Crystal  Symmetry  Case  experimental value  Functional  Remark  Formation energy [eV per atom]
Ru4CoNiAl6  Cmmm  -  -  PBEsol  -  -0.7
RuPt  P-6m2  -  -  PET-OMat-S (machine-learned potential)  -  0.1
Sn3PbTe4  Pm-3m  -  -  PBE  -  -0.3
hexagonal Sr3AlN3  P63/m  -  -  PW91  -  -1.1
CuO  P42/mmc  -  CuO (C2/c): formation enthalpy -156 kJ/mol (298 K)  vdW-DF-cx  doubtful: it includes the strain energy of another functional's geometry  -0.7
NiSeS  P21/c  -  -  PBE  -  -0.2
rhombohedral Pt3SeS5  R3  -  -  optB88-vdW  doubtful: it includes the strain energy of another functional's geometry  -0.5
monoclinic Al2In2PAs3  Pm  -  -  r2SCAN  -  -0.5
PdAu3  C2/m  -  PdAu3 (alloy, Fm-3m): formation enthalpy -32 kJ/mol (298 K, direct reaction calorimetry)  PET-MAD-S 1.6 (machine-learned potential)  -  -0.1
orthorhombic BaSrPb2O6  Imm2  -  -  SevenNet-0 (machine-learned potential)  -  -1.7
rhombohedral BiSbSe3  R3m  -  -  r²SCAN+D3(BJ)  doubtful: it includes the strain energy of another functional's geometry  -0.3
Cd3ZnS2Se2  Cmm2  -  -  LDA  -  -0.6
monoclinic Hf2S3Se  Cm  -  -  r²SCAN+D3(BJ)+SOC  -  -1.8
monoclinic VSn2S2Se4  C2/m  isolated sheet, 1 layer  -  PBEsol  doubtful: it includes the strain energy of another functional's geometry  -0.4
monoclinic SiGe3C2O4  C2  -  -  PBE+D3(BJ)  -  -0.9
MgSiO3  C2/m  -  MgSiO3 (enstatite, Pbca): formation enthalpy -1545.6 kJ/mol (298 K, assessed for consistency with phase equilibria)  SevenNet-0+D3(BJ) (machine-learned potential)  -  -2.9
Pb2Sn2SeS5  -  sheet  -  rev-vdW-DF2  -  -0.4
La2ScAlO6  R-3  -  -  optB88-vdW  -  -3.8
tetragonal Sr2HfTiO6  I4/m  -  -  LDA  doubtful: it includes the strain energy of another functional's geometry  -3.6
orthorhombic CoNiSi2  Pmc21  -  -  LDA  doubtful: it includes the strain energy of another functional's geometry  -0.6
InAl5N6  Pm  -  -  PET-MAD-S 1.6 (machine-learned potential)  -  -1.3
rhombohedral YBiTe3  R3m  -  -  PBE+D3(BJ)  -  -0.8
tetragonal CsRbSnBr2Cl4  I-4m2  -  -  PBE  -  -1.5
tetragonal Hf4ZrN5  I4/mmm  -  -  MACE-MPA-0 (machine-learned potential)  -  -1.8